Computed values

Compound  Space group  System  expt.  Theory  Result
Sc$_5$NiSi$_3$  P6$_3$/mcm  -  -  GGA-PBE  formation energy per atom -0.66 eV per atom
LiVCl$_3$  P$\bar{3}$1m  -  -  r²SCAN+U+rVV10  density ρ 2.77 g/cm3; energy above the convex hull of competing phases 34 meV/atom
matlockite PbClF  -  -  volume = 20.32 Å³/atom (diffraction)  HSE06  V/N 20.7 Å^3/atom
LiAsSe2  R-3  -  -  r²SCAN  net Bader charge of selenium -0.72 e
Rb$_2$CuGaI$_6$  P1  -  -  r²SCAN+rVV10  formation energy per atom -0.93 eV per atom
SmTmO$_3$  Pnma  -  -  GGA-PBE  formation energy per atom -3.48 eV per atom
LiV$_2$O$_4$  C2/m  -  -  r²SCAN+U  density ρ 3.90 g/cm3; energy above the convex hull of competing phases 87 meV/atom
Fr$_2$Rb$_2$OBr$_2$  P$\bar{6}$2m  -  -  r²SCAN+rVV10  density ρ 4.92 g/cm3; energy above the convex hull of competing phases 62 meV/atom
ZrO2  P63/mmc  -  ZrO2 (baddeleyite, P21/c): formation enthalpy = -3.8022 eV/atom (298 K)  GGA-PBE  formation energy per atom -2.85 eV per atom
Sr$_2$NiRhO$_6$  C2/m  -  -  r²SCAN+U  density ρ 5.67 g/cm3; energy above the convex hull of competing phases 59 meV/atom
HfFeSb  F$\bar{4}$3m  -  -  GGA-PBE  formation energy per atom -0.37 eV per atom
CaY$_2$V$_2$O$_8$  P$\bar{4}$2$_1$m  -  -  r²SCAN+U  maximum local magnetic moment 0.71 μ_B; magnetic polarization J 0.00 T; energy advantage of parallel spin alignment over the best alternative arrangement -47.7 meV per magnetic atom
Ni$_2$Pd$_4$CuZn  I4/mmm  -  -  r²SCAN  energy above the convex hull of competing phases 59 meV/atom; total DOS at the Fermi energy 0.62 per eV per atom
Ca2Au2Pb  P4/mbm  -  -  r²SCAN  shear modulus 23 GPa; Young's modulus 61 GPa
Li3PO2F4  Ama2  compare: mixture  -  LDA against the same mixture  LDA energy relative to the mixture of competing phases 85 meV/atom
Cs$_4$PdPb$_4$  P4$_2$/n  -  -  r²SCAN  V/N 45.7 Å^3/atom
K$_2$MnPdBr$_6$  P2$_1$/c  -  -  r²SCAN+U+rVV10  formation energy per atom -1.27 eV per atom
anatase-type TaON  -  -  TaON (C2/m): smallest direct gap = 2.59 eV (powder, optical)  HSE06  calculated direct band gap 3.07 eV; density ρ 8.96 g/cm3; energy above the convex hull of competing phases 67 meV/atom
Mg$_2$Mn$_2$P$_2$O  I4/mmm  -  -  r²SCAN+rVV10  maximum local magnetic moment 3.79 μ_B; magnetic polarization J 0.00 T; energy advantage of parallel spin alignment over the best alternative arrangement -562 meV per magnetic atom
VF4  I41md  -  -  a test of r²SCAN+U+rVV10's magnetic order (no splitting calculated)  HSE06 mean altermagnetic band splitting 0.000 eV
Fe$_2$RhP  I$\bar{4}$  -  -  r²SCAN  magnetic moment 1.39 Bohr magnetons per atom
LuAcO$_3$  I4/mcm  -  -  HSE06  formation energy per atom -3.50 eV per atom
NaCrHfTe$_4$  Cm  -  -  r²SCAN  formation energy per atom -0.84 eV per atom
CaSe·2H$_2$O  P4mm  compare: mixture  -  PBEsol against the same mixture  ΔE vs. competing-phase mixture (PBEsol) 53 meV/atom